Computed values

| Compound | Space group | System | Method | Theoretical smallest direct gap [eV] | experiment |
|---|---|---|---|---|---|
| RbAlSe₂O₈ | P3̄m1, No. 164 | pressurized to 4 GPa | HSE06 | 5.283 | - |
| NaSbS₂ (sodium antimony disulfide) | C2/m, No. 12 | - | HSE06@PBE | 0.764 | NaSbS2 (alloy, Fm-3m): smallest direct gap 2.0 eV (film, optical absorption) |
| C₁₀H₅ClF₂N₂OS | P1̄, No. 2 | - | HSE06+D3(BJ) | 3.659 | - |
| MgCd₆ZnS₈ | P4̄2m, No. 111 | pressurized to 1 GPa | r²SCAN | 1.964 | - |